Simulation summary

compound & space group & system & measured & theory & remark & highest zone-center phonon [cm⁻¹] \\
\hline
Sn$_{2}$Se & P6$_{3}$/mmc & - & - & BEEF-vdW & without LO-TO splitting & 129 \\
trigonal barium disilicide & - & - & BaSi2 (orthorhombic, Pnma): highest zone-centre phonon = 486 cm⁻¹ (film, Raman microscopy) & DFT-r2SCAN & without LO-TO splitting & 402 \\
Li$_{2}$AuCuTe$_{2}$ & P$\bar{6}$m2 & - & - & DFT-PBEsol & without LO-TO splitting & 276 \\
InAl3N4 & P3m1 & at 4 GPa & - & DFT-PBEsol & without LO-TO splitting & 827 \\
ordered W$_{0.5}$Mo$_{0.5}$S$_{2}$ & P$\bar{6}$m2 & uniaxial strain ∥ [11$\bar{2}$0]: -1% & - & BEEF-vdW & without LO-TO splitting & 456 \\
LuScSe$_{2}$ & P4/mmm & - & - & PET-OMat-S (machine-learned potential) & without LO-TO splitting & 207 \\
CsMgSbBr$_{6}$ & P312 & P = 1.5 GPa & - & PET-OMat-S (machine-learned potential) & without LO-TO splitting & 252 \\
Na$_{2}$CdHfSe$_{2}$Te$_{2}$ & Fmm2 & - & - & DFT-r2SCAN & without LO-TO splitting & 227 \\